According to PBE+U, monoclinic V3MnAu4O12 (space group Cm, #8) has a net spin moment of 0.25 μB/atom.

At the DFT-PBEsol level, Co2Ni3Cu3 (space group P4mm) (+2% biaxial strain in the (110) plane) (remark: doubtful) shows a net spin moment of 0.59 μB/atom.

At the DFT (r2SCAN) level, ilmenite-type nickel titanium oxide shows a net spin moment of 0.00 μB/atom. Experimentally, it has a saturation moment per atom of 0.446 μB (in a saturating field, 1.5 K, pulsed-field magnetisation).

According to DFT-PBE, MnHgSSe (space group P3m1) (at 0.5 GPa) has a net spin moment of 1.24 μB/atom.